GFN1-xTB (tight binding) gives luzonite Al₀.₂₅Ga₀.₇₅As in P-43m, no. 215 a V/N of 23.4 Å^3/atom.
PBE+D3(BJ) predicts that TiSSe in P3m1, no. 156 has a V/N of 19.3 Å^3/atom.
DFT-PBEsol gives Ru₂CoNiSi₈ in C2/m, no. 12 a V/N of 13.8 Å^3/atom.
DFT-PBEsol predicts that NaCl-type indium monoarsenide has a V/N of 22.5 Å^3/atom. In experiments on InAs (F-43m), the volume is 27.79 Å³/atom (diffraction).
PET-OMAD-S (machine-learned potential) predicts that RuCuAl₄ in I422, no. 97 has a V/N of 15.1 Å^3/atom.
MACE-MPA-0 (machine-learned potential) gives SrAuAs in P63/mmc a V/N of 25.4 Å^3/atom.
revTPSS gives MgSnSe2 in P4/mmm a V/N of 24.1 Å^3/atom.
rigid-ion Morse (force field) predicts that Sr₂ZrSnO₆ in I4/m, no. 87 has a V/N of 13.7 Å^3/atom.
DFT-r2SCAN gives Ti₂TaPd₃Si₂Ge in Pm, no. 6 a V/N of 15.1 Å^3/atom.
DFT-PBEsol predicts that PtPd₃Ni₂Si₃ in Amm2, no. 38 has a V/N of 13.0 Å^3/atom.
DFT (LDA) predicts that InGa2Al3N6 in P1 has a V/N of 11.3 Å^3/atom.
DFT-PBE gives InGa3Al4P6As2 in Cm a V/N of 22.2 Å^3/atom.